Calculated properties

According to PBE+D3(BJ), In2SeS (R3m) has an average volume per atom of 27.8 A^3/atom. According to LDA, the (10-10) surface plane of YTaC2 (R-3m) (d_slab = 5.6 Å) has a nearest-neighbor distance averaged over all atoms of 2.089 angstrom, a slab thickness d between the centres of the outermost atoms of 4.656 angstrom and a minimum atomic pair distance r_min of 1.937 angstrom. At the GGA-PBEsol level, the (11-20) surface plane of CaAlAs (P3m1) (d_slab = 4.0 Å) shows a nearest-neighbor distance averaged over all atoms of 2.600 angstrom, a slab thickness d between the centres of the outermost atoms of 2.002 angstrom and a minimum atomic pair distance r_min of 2.464 angstrom. According to GGA-PBE, cesium tin(IV) iodide double perovskite has an average volume per atom of 48.6 A^3/atom. Experiment gives it a volume of 43.67 Å³/atom (293 K, diffraction). At the GGA-PBE level, δ-AuSn shows a density of states within about 0.4 eV of the Fermi energy of 0.350 states/eV per atom. According to r²SCAN+D3(BJ), a 2D slab of AgBiOCl2 (Cmcm) (1 layer thick) has an E_vac − E_VBM of 4.97 eV. According to HSE, TiSn3S7Se (Cm) has a theoretical band gap E_g of 1.21 eV. At the PET-OMAD-S (machine-learned potential) level, a 2D slab of Zr3Se2S4 (remark: doubtful: the cell and its end members may not have kept one structure) shows an alloy formation energy referenced to the corresponding ZrSe2 and ZrS2 sheets of -1.738 meV atom⁻¹. At the LDA level, the (110) surface plane of FePtNi2 (Pmmm) (d_slab = 4.2 Å) shows a net magnetization of 1.17 μ_B/atom. According to GFN1-xTB (tight binding), Sn2SiGe (P-4m2) has an average volume per atom of 27.9 A^3/atom. According to GGA-PBE, antiperovskite Gd3AlC has an average volume per atom of 24.1 A^3/atom. According to PET-OMat-S (machine-learned potential), the (100) surface plane of Pb2Si3C5 (C2) (d_slab = 15.0 Å) has a specific surface energy of 1.39 J/m². At the BLYP+D3(BJ) level, the (100) surface plane of lithium calcium silicate (I-42m) (d_slab = 10.0 Å) (remark: doubtful: it includes the strain energy of another functional's geometry) shows a specific surface energy of 1.78 J/m². At the GGA-PBE level, a neutral titanium self-interstitial (Ti_i) in Ti8C5 (R-3m) (supercell size: 26 atoms, chemical potential limit: C-rich) (remark: doubtful: it includes the strain energy of another functional's geometry) shows a formation energy of 7.05 eV. At the GGA-PBE level, a neutral vacant oxygen site (Va_O) (14-fold site) in In6PtGe2O9 (Fm-3m) (36 atoms per supercell, pure elements as reference) shows a formation energy of 3.81 eV. According to GGA-PBEsol, ScAl4GaN6 (Cm) (remark: doubtful) has a directionally averaged hole effective mass (harmonic mean) of 0.634 mₑ.